First-principles data

We ran PBEsol on Pb₂Sn₄TeSe₅ (space group C2, no. 5) (remark: doubtful: it relaxed to a cell whose proportions differ from the given one's by over 8%) and found that its cell volume per atom is 27.7 Å³ per atom. When TaNbAs2P2 (space group P1) is calculated with HISS, the cell volume per atom is 16.6 Å³ per atom. When Ca₂AuCu (space group P4/mmm, no. 123) is calculated with r²SCAN+SOC, the cell volume per atom is 22.6 Å³ per atom. We ran PET-OMAD-S (machine-learned potential) on CsRb₄Cl₅ (space group Immm, no. 71) and found that its cell volume per atom is 36.2 Å³ per atom. We ran r²SCAN on Zn₃Y (space group Pm3̄m, no. 221) and found that its cell volume per atom is 19.0 Å³ per atom. In experiments on Zn3Y (Pnma), the volume is 18.62 Å³/atom (diffraction). We ran PET-OMat-S (machine-learned potential) on PbGe₄ (space group R3m, no. 160) and found that its cell volume per atom is 27.7 Å³ per atom. When Cd₅STe₄ (space group R3m, no. 160) (-1.6% uniaxial strain parallel to [11̄00]) is calculated with r²SCAN, the cell volume per atom is 33.0 Å³ per atom. When Sr8RuRh3 (space group Pm-3m) is calculated with r²SCAN, the cell volume per atom is 32.1 Å³ per atom. When Be₅Pt (space group F4̄3m, no. 216) (biaxial ε∥ = -3.6%, (001) plane) is calculated with r²SCAN, the cell volume per atom is 8.3 Å³ per atom. We ran LDA on bismuth sulphide (space group R3̄c, no. 167) and found that its cell volume per atom is 26.7 Å³ per atom. When Bi2S3 (Pnma) is measured, the volume is 25.36 Å³/atom (diffraction). When MoNiGe (space group Imma, no. 74) is calculated with PET-OMat-S (machine-learned potential), the cell volume per atom is 13.3 Å³ per atom. We ran PBEsol on LaPd₂Sn (space group R3̄m, no. 166) and found that its cell volume per atom is 21.6 Å³ per atom. When NaGeCl3 (space group R3c) is calculated with vdW-DF2, the cell volume per atom is 27.8 Å³ per atom. We ran r²SCAN on CuNiIn₃ (space group P3m1, no. 156) and found that its cell volume per atom is 18.2 Å³ per atom. When NbWMoC₃ (space group Amm2, no. 38) is calculated with r²SCAN, the cell volume per atom is 10.8 Å³ per atom. When MgYAuGa (space group F4̄3m, no. 216) (+2% uniaxial strain parallel to [110]) is calculated with MACE-MPA-0 (machine-learned potential), the cell volume per atom is 20.9 Å³ per atom. We ran N12 on Ni3Sn-type Ni₃In (biaxial ε∥ = +3%, (112̄0) plane) and found that its cell volume per atom is 13.0 Å³ per atom. We ran r²SCAN on Na₂CdGeSe₄ (space group I4̄2m, no. 121) and found that its cell volume per atom is 24.4 Å³ per atom. When SbAsSSe₂ (space group C2/m, no. 12) is calculated with r²SCAN+rVV10+SOC, the cell volume per atom is 24.4 Å³ per atom. We ran PBEsol on Cd₄HgSSe₄ (space group R3m, no. 160) (biaxial ε∥ = +0.8%, (0001) plane) and found that its cell volume per atom is 27.8 Å³ per atom. We ran PBEsol on HfTa₃N₄ (space group Pmmm, no. 47) and found that its cell volume per atom is 10.7 Å³ per atom. We ran MS0 on K₄BrCl₃ (space group Imm2, no. 44) and found that its cell volume per atom is 40.4 Å³ per atom. When Sn₂SiS₂Se₄ (space group P3m1, no. 156) is calculated with HSE06+D3, the cell volume per atom is 23.8 Å³ per atom. When MnFe2Ni (space group P4/mmm) (at 2.5 GPa) is calculated with r²SCAN, the cell volume per atom is 12.1 Å³ per atom. When Hf₂TiN₂ (space group C2/m, no. 12) is calculated with r²SCAN, the cell volume per atom is 13.0 Å³ per atom. We ran LDA on SrCdAsI (space group R-3m) and found that its cell volume per atom is 30.4 Å³ per atom. When TiRuPtAl (space group P4mm, no. 99) is calculated with TPSS, the cell volume per atom is 14.5 Å³ per atom. We ran HSE06 on Li3SbSe3S (space group Cm) and found that its cell volume per atom is 24.4 Å³ per atom. When Sc₃Sb₂Te (space group P3̄m1, no. 164) is calculated with SevenNet-0 (machine-learned potential), the cell volume per atom is 25.9 Å³ per atom. When Sn4SSeTe2 (space group R3m) is calculated with optB88-vdW, the cell volume per atom is 31.3 Å³ per atom. We ran mBEEF on Cr₄N (space group Cmmm, no. 65) (under 5 GPa) and found that its cell volume per atom is 10.0 Å³ per atom. We ran PBEsol on Ga2BAlN3P (space group Pm) and found that its cell volume per atom is 11.4 Å³ per atom.